First-principles data

At the PET-OMat-S+D3(BJ) (machine-learned potential) level, a neutral Si vacancy in Ge3Si3N8 (R3) (28-atom cell, from the pure elements) shows a ΔEf of 10.11 eV. At the PBE level, the point defect Ga_{Si} (site 2 of 6) in Si₆C₅Ge (Cm) (doped with 16.7% gallium) shows an a of 10.99 Å, a b-axis length of 3.138 Å, a unit-cell edge length c of 9.740 Å, a ⟨dNN⟩ at the dopant site of 1.997 Å and a per-atom volume change ΔV/V0 of 1.570 %. At the PBE level, MgAl₅ (P2/m) shows a V/N of 17.4 Å³/atom. According to GFN1-xTB (tight binding), HfSi₃C₄ (P3m1) has a V/N of 12.5 Å³/atom. According to vdW-DF-cx, CuAu-ordered Ga₂SbAs has a ΔH_mix relative to GaSb (F4̄3m) and GaAs (F4̄3m) of 29.62 meV/atom. According to EAM (force field), PtAg3 (Pm-3m) has a V/N of 15.9 Å³/atom. At the PBE level, zinc-blende GaAs (F-43m) shows a V/N of 23.8 Å³/atom. Experiment gives it a volume of 22.59 Å³/atom (diffraction). At the PBE level, the point defect Taᵢ⁰ in Ba₂TiTaO₆ (P4/mmm) (vs. pure elements, 30 atoms/cell) shows a ΔEf of 9.17 eV. According to PBE, the point defect Cl_{S} in a sheet of WS₂ (tungsten(IV) sulfide) (biaxial ε∥ = -2%, doping level 1 in 24) has an a of 3.123 Å, a thickness between the outermost atoms of 3.325 Å, a mean distance between the dopant and its 3 nearest neighbours of 2.519 Å and an areal strain based on area per atom of 0.000 %. According to vdW-DF2, the (110) surface of Sn (Ia-3) (8.4 Å film, hydrogen-capped) has an ionization potential (IP) of 4.73 eV. According to PBEsol, the point defect Sᵢ⁰ in CaSO₄ (anhydrous calcium sulfate) (P6₂22) (36-atom host supercell) has a maximum displacement of a host atom from its unrelaxed position of 4.318 Å. According to HSE06@PBE, the (0 0 1) face of orthorhombic barium diiodide (Pnma) (d_slab = 21.7 Å) has a calculated minimum direct band gap of 4.481 eV.